When InGa4PN3Sb [Cm] is calculated with PBEsol, the V/N is 16.4 Å³/atom.

When TiNi2Si3 [I4/mmm] is calculated with r²SCAN, the V/N is 13.3 Å³/atom.

When Ba6Mg2In [Fmmm] is calculated with PBEsol, the V/N is 45.4 Å³/atom.

We ran PBEsol on tetragonal CaAgPb₂ [P4/nmm, #129] and found that its V/N is 25.7 Å³/atom.

When BPSe4 [I-4] is calculated with TM, the V/N is 22.2 Å³/atom.

We ran r²SCAN on Ti2HfIr2CoAlGa [I212121] and found that its V/N is 14.8 Å³/atom.

We ran PBEsol on orthorhombic RuCo₃Cu₄Au [Imm2, #44] and found that its V/N is 12.0 Å³/atom.

We ran PBEsol on trigonal Pt₂NiCu₉ [P-3m1, #164] and found that its V/N is 11.9 Å³/atom.

When monoclinic Sn₃GeC₄ [Cm, #8] is calculated with PBEsol (remark: doubtful: it relaxed to a cell whose proportions differ from the given one's by over 8%), the V/N is 20.8 Å³/atom.

When tetragonal Na₂LaRuO₆ [I4/mmm, #139] is calculated with r²SCAN, the V/N is 14.9 Å³/atom.

When Y4CBiSb [Cmcm] is calculated with HSE06, the V/N is 26.0 Å³/atom.

When monoclinic Ta₃WN₄ [C2, #5] is calculated with HSE06, the V/N is 10.5 Å³/atom.

When chalcopyrite CdGeAs₂ is calculated with MACE-MPA-0 (machine-learned potential), the V/N is 26.3 Å³/atom.

We ran HSE06 on tetragonal Ba₂ScSnO₆ [P4/mmm, #123] and found that its V/N is 14.3 Å³/atom.

We ran MACE-MPA-0 (machine-learned potential) on tetragonal Mn₄CoPd₂Ni [I4/mmm, #139] and found that its V/N is 13.8 Å³/atom.

When antifluorite Li2S [Fm-3m] is calculated with optB88-vdW, the V/N is 15.8 Å³/atom. As measured, it has a volume of 15.62 Å³/atom (diffraction).

When tetragonal Zn₂Cd₂SSeTe₂ [P-4, #81] is calculated with MACE-MPA-0+D3(BJ) (machine-learned potential), the V/N is 27.4 Å³/atom.

We ran rVV10 on monoclinic VSn₃SSe₇ [Pm, #6] and found that its V/N is 25.7 Å³/atom.

When rhombohedral Sc₄RhAu₂Ag [R-3m, #166] is calculated with PBEsol, the V/N is 18.3 Å³/atom.

We ran HSE06 on monoclinic Ta₄Pt₄SiGe₃ [Pm, #6] and found that its V/N is 15.7 Å³/atom.

When tetragonal BaFeRhP₂ [I-4m2, #119] is calculated with MS1, the V/N is 18.9 Å³/atom.

We ran MACE-MPA-0+D3(BJ) (machine-learned potential) on ZnSbI [P21/m] and found that its V/N is 32.9 Å³/atom.

We ran PET-MAD-S 1.6 (machine-learned potential) on Ag2TaPO6 [C2/m] and found that its V/N is 13.4 Å³/atom.

We ran EAM (force field) on orthorhombic FeCo₄Pd₂Pt₃ [Pmm2, #25] and found that its V/N is 12.9 Å³/atom.